Simulation summary

PET-OMat-S+D3(BJ) (machine-learned potential) predicts that Rb4SeTe [R-3m] (ε_biax = -3.6% in the (11-20) plane) has a volume per atom of 44.6 Å^3/atom. GGA-PBEsol gives Ti2CGe [R3m] a volume per atom of 13.0 Å^3/atom. HSE06 hybrid DFT predicts that Zn5Pd [P-62m] has a volume per atom of 14.4 Å^3/atom. HSE06 hybrid DFT gives Cu4Ca2Se3S [Cm] a volume per atom of 19.3 Å^3/atom. GGA-PBEsol predicts that NiLaB2 [Amm2] has a volume per atom of 15.0 Å^3/atom. PET-OMat-S (machine-learned potential) gives scheelite-type barium tungsten oxide a volume per atom of 17.7 Å^3/atom. r2SCAN meta-GGA predicts that Mg3Zn2O5 [R-3m] has a volume per atom of 9.5 Å^3/atom. GGA-PBEsol predicts that chalcopyrite zinc silicon diarsenide (6 GPa) has a volume per atom of 20.0 Å^3/atom. HSE06 hybrid DFT gives zirconium(IV) oxide [C2/m] a volume per atom of 14.8 Å^3/atom. In experiments on ZrO2 (P21/c), the volume is 11.70 Å³/atom (diffraction). WC predicts that RbKTe [F-43m] has a volume per atom of 47.6 Å^3/atom. HSE06 hybrid DFT predicts that ZnPt7 [Fm-3m] has a volume per atom of 14.9 Å^3/atom. MS1 predicts that Al3Ru4Nb [Pmmm] has a volume per atom of 13.9 Å^3/atom. HSE06 hybrid DFT predicts that PbSn2Si5 [Cm] has a volume per atom of 25.6 Å^3/atom. mBEEF gives PbSr4Se5 [I4/m] a volume per atom of 31.1 Å^3/atom. GGA-PBEsol predicts that AgBaSeF [P4/nmm] (+3% [100] uniaxial strain) has a volume per atom of 21.7 Å^3/atom. HSE06 hybrid DFT gives ZnIrLa [P-6m2] (+2.4% [1-100] uniaxial strain) a volume per atom of 22.0 Å^3/atom. r2SCAN+SOC gives CuAgCaSi2 [I-4m2] (3 GPa) a volume per atom of 17.0 Å^3/atom. r2SCAN+SOC gives Al9CuRh2 [P-3m1] a volume per atom of 14.4 Å^3/atom. GGA-PBEsol predicts that CuAgCdSiS2Te2 [C2] has a volume per atom of 24.1 Å^3/atom. SevenNet-l3i5 (machine-learned potential) predicts that ScAuCo4 [F-43m] has a volume per atom of 13.4 Å^3/atom. r2SCAN meta-GGA gives Na2YBiTe3Se [Pm] (+2% biaxial strain in the (010) plane) a volume per atom of 31.9 Å^3/atom. r2SCAN meta-GGA predicts that In2NaKBr4 [P2/m] has a volume per atom of 34.0 Å^3/atom. vdW-DF2 gives Ti3C [R-3c] a volume per atom of 15.0 Å^3/atom. PET-MAD-S 1.6 (machine-learned potential) predicts that RhAlMo2 [P4/mmm] has a volume per atom of 14.7 Å^3/atom.